When KTaO3 (space group R-3) is calculated with HSE06@PBE, the theoretical bandgap is 6.43 eV. In experiments on KTaO3 (Pm-3m), the band gap is 3.55 eV (295 K, spectroscopic ellipsometry).
When Bi1 Cu1 Se2 (space group #160) is calculated with PBE+D3(BJ), the theoretical bandgap is 0.00 eV.
We ran HSE03 on La2ScAlO6 (space group P4/mmm) (at 7.5 GPa) and found that its theoretical bandgap is 4.15 eV.
We ran DFT-PBEsol on AlB2-type CrB2 (under 4 GPa pressure) and found that its theoretical bandgap is 0.00 eV. When CrB2 (P6/mmm) at ambient pressure is measured, the band gap is 0 eV (a metal, no gap).
When palmierite-type Sr3V2O8 (-1.2% strain applied along the [0001] axis) is calculated with DFT-HSE06, the theoretical bandgap is 5.24 eV. In experiments on unstrained Sr3V2O8 (R-3m), the band gap is 3.45 eV (powder, 295 K, UV-visible diffuse reflectance).
When Al2 Ga1 Sb3 (space group #164) is calculated with vdW-DF2, the theoretical bandgap is 0.00 eV.
We ran GFN1-xTB (tight binding) on C5 Pb1 Si4 (space group #119) and found that its theoretical bandgap is 1.95 eV.
When ordered Ga0.6Al0.4P0.4Sb0.6 (space group #8) (fixed Ga3Al2As2Sb3 cell) is calculated with DFT-PBEsol, the theoretical bandgap is 0.18 eV.